Cu2ZnTiS2Se2 [P1] | PET-OMat-S (machine-learned potential) (remark: without LO-TO splitting) | highest phonon wavenumber at q = 0 (without LO–TO splitting) 386 cm-1
CSe2 [Pa-3] | GW (G₀W₀@PBE) | computed minimum direct energy gap 4.375 eV
Ba2SH2 [I4/mmm, tetragonal] | DFT (PBEsol) | modulus of rigidity (Hill average) 18.42 GPa | VRH Young's modulus 48.05 GPa | elastic stiffness c11 84.94 GPa | elastic stiffness c12 15.00 GPa | elastic stiffness c13 22.93 GPa
rhombohedral Cr2Se3 [R-3], -3% biaxial strain in the (0001) plane | DFT (PBEsol) | average DOS within approximately ±0.2 eV of the Fermi level 0.280 states/eV per atom | spin polarisation in the vicinity of the Fermi level 53.37 % | highest spin moment of any atom 2.831 μ_B | strain energy per atom 14.48 meV atom⁻¹ | average in-plane stress (tensile positive) -3.735 GPa [expt.: unstrained Cr2Se3 (R-3): ordered moment = 2.6 μB (for Cr, 6.5 K, quoted from the magnetic structure study of Adachi et al.)]
MoCoSi [F-43m, cubic] | HSE06 hybrid DFT | bulk modulus 229 GPa
C16H8N2 [P-1] | DFT-LDA (remark: doubtful) | orientationally averaged effective hole mass (harmonic average) 3.447 mₑ
YPt2Ni [P4/mmm, tetragonal] | r2SCAN meta-GGA | magnetization M 0.12 μB/atom
Fe5PdNi6 [Cmmm] | r2SCAN meta-GGA | computed bandgap 0.00 eV
TaTi5Fe2 [P-4m2, tetragonal] | HSE06 hybrid DFT | average volume per atom 14.9 Å³/atom
Sc4PdPt2Ga [R-3m], +1.5% uniaxial strain along [0001], other dimensions held | DFT (PBEsol) | average DOS within approximately ±0.2 eV of the Fermi level 0.610 states/eV per atom | strain energy per atom 2.379 meV atom⁻¹ | σ (uniaxial, tension positive) 2.892 GPa
SnGe3O8 [C2/m, monoclinic], +1% uniaxial strain parallel to [100] | DFT (PBEsol) | orientationally averaged effective hole mass (harmonic average) 1.357 mₑ | strain energy per atom 0.416 meV atom⁻¹ | σ (uniaxial, tension positive) 1.579 GPa
lead iron tantalate [Pmm2, orthorhombic], -1% uniaxial strain parallel to [001] | HSE06 hybrid DFT (remark: not the ground state) | computed bandgap 2.01 eV